formula, symmetry, method, bulk elastic modulus [GPa], measured
TiMnSr4O8, "Cmmm, orthorhombic", r2SCAN+U, 139, -
Ni6LiSi4, "P-6m2, hexagonal", DFT-r2SCAN, 172, -
IrSmSb, "Pnma, orthorhombic", r2SCAN+rVV10, 136, -
AlCuTeS, "I212121, orthorhombic", DFT-r2SCAN, 67, -
Ru7Ge, "Cmmm, orthorhombic", DFT-r2SCAN, 289, -
Nb2Bi24O41, "P222, orthorhombic", DFT-r2SCAN, 55, -
cubic spinel cobalt ferrite, -, r2SCAN+U, 183, "bulk modulus 185.7 GPa (single crystal, from measured single-crystal elastic constants)"
B-Ta2O5, C2/c, r2SCAN+rVV10, 142, -
rubidium germanide (RbGe), "I41/acd, tetragonal", DFT-r2SCAN, 16, -
MgFeSn2O6, P1, r2SCAN+U, 162, -
Zr3Co2In3, P-62m, DFT-r2SCAN, 114, -
actinium phosphide (AcP), "Fm-3m, cubic", DFT-r2SCAN, 70, -
ScTe5, Cmcm, r2SCAN+D4, 22, -
Sn9Mg2O13, "C2/m, monoclinic", DFT-r2SCAN, 55, -
Fe32O35, "P1, triclinic", r2SCAN+U, 159, -
luzonite-type InGa3P4, P-43m, r2SCAN+rVV10, 84, -
Re2TaHf, "Fm-3m, cubic", DFT-r2SCAN, 258, -
V2ScYO8, "I-4m2, tetragonal", r2SCAN+U, 149, -
GaZr3C4, "Pm-3m, cubic", DFT-r2SCAN, 207, -
CuZn2As2O8, "P-1, triclinic", r2SCAN+U, 86, -
ZnCuAgSiTe4, "I-4, tetragonal", r2SCAN+rVV10, 55, -
2H-NbSe2, P63/mmc, DFT-r2SCAN, 33, bulk modulus 41 GPa
La2BiO2, I4/mmm, DFT-r2SCAN, 64, -
cubic AlLiK2F6, -, DFT-r2SCAN, 58, -